First-principles data

[PET-OMAD-S (machine-learned potential)] Sc3InAl2N6 (#156), at 8 gigapascals: cell volume per atom = 10.1 Å³ per atom
[rev-vdW-DF2] SnWS2Te2 (P3m1): cell volume per atom = 23.6 Å³ per atom
[PET-OMat-S (machine-learned potential)] TiMoN2 (Cc), -0.75% biaxial strain in the (100) plane: cell volume per atom = 9.9 Å³ per atom
[DFT-PBE] YLuAl2O6 (#164): cell volume per atom = 11.6 Å³ per atom
[PET-OMAD-S (machine-learned potential)] RuIr3Ni2Si3 (P3m1), -2% uniaxial strain along [0001]: cell volume per atom = 13.9 Å³ per atom
[PET-OMat-S (machine-learned potential)] rock salt TiC (#225), at 8 gigapascals: cell volume per atom = 9.9 Å³ per atom; vs measured: TiC (Fm-3m) at ambient pressure: volume 10.13 Å³/atom (diffraction)
[rVV10] WTi3Si4 (#6): cell volume per atom = 14.8 Å³ per atom
[PET-OMat-S (machine-learned potential)] CeAg2Ge2 (#139): cell volume per atom = 20.8 Å³ per atom; vs measured: volume 20.30 Å³/atom (diffraction)
[DFT-PBE] KLaCr2O6 (#123), at 2 gigapascals: cell volume per atom = 11.3 Å³ per atom
[DFT-PBEsol] rock-salt LaS (Fm-3m), at 3 GPa: cell volume per atom = 23.7 Å³ per atom; vs measured: LaS (Fm-3m) at ambient pressure: volume 24.24 Å³/atom (diffraction)
[DFT-PBE] cubic perovskite PbZrO3: cell volume per atom = 14.8 Å³ per atom; vs measured: PbZrO3 (Pbam): volume 14.25 Å³/atom (300 K, diffraction)
[DFT-PBEsol] CoNi2GeSi2 (Pm): cell volume per atom = 11.7 Å³ per atom
[DFT-PBEsol] Bi2PbSnO6 (#148): cell volume per atom = 16.2 Å³ per atom
[DFT-PBE] TaVC2 (P-6m2): cell volume per atom = 10.1 Å³ per atom
[DFT-PBEsol] ordered Cd0.5Zn0.5S (#156), at 6 gigapascals: cell volume per atom = 20.3 Å³ per atom
[PET-OMat-S (machine-learned potential)] NiCu2Al3 (#42): cell volume per atom = 13.7 Å³ per atom